In the lab, NaSbO3 (Pnma) shows a volume of 11.21 Å³/atom (diffraction).
Task: estimate the MACE-MPA-0 (machine-learned potential) result for perovskite NaSbO3 (started as Pna21).
Answer: volume 11.7 Å³/atom